Computed values

The (010) surface of TiTaAl6 [C2/m] (3.8 Å film) was studied in DFT-PBEsol, where its specific surface energy equals 2.1 J/m^2.
cubic KNaNiF6 (potassium sodium nickel fluoride) [F-43m] was studied in DFT-PBE, where its maximum zone-centre vibrational frequency of the computational cell equals 619.9 cm-1.
monoclinic HfMoNi2Si8 (hafnium molybdenum nickel silicide) [P2/m] was studied in DFT-PBEsol, where its formation energy from the elements equals -0.3 eV per atom.
Heusler VMn2Al [Fm-3m] was studied in SevenNet-0 (machine-learned potential), where its formation energy from the elements equals -0.3 eV per atom.
Within DFT-PBEsol, a (010) slab of monoclinic Al2 As3 In3 P2 [Cm] (8.3 Å thick) is found to have a specific surface energy of 0.7 J/m^2.
Within DFT-PBEsol, the (100) surface of Al2GaAs3 [I-4m2] (6.0 Å film) is found to have an IP of 5.3 eV.
Within DFT-PBE, a (100) slab of rutile TiO2 (9.3 Å thick) is found to have a calculated band gap of 2.4 eV. In the lab, bulk TiO2 (rutile, P42/mnm) shows a band gap of 3.03 eV.
Within DFT-PBEsol, trigonal Cs2PtC2 (cesium platinum carbide) [P-3m1] is found to have a formation energy from the elements of -0.1 eV per atom.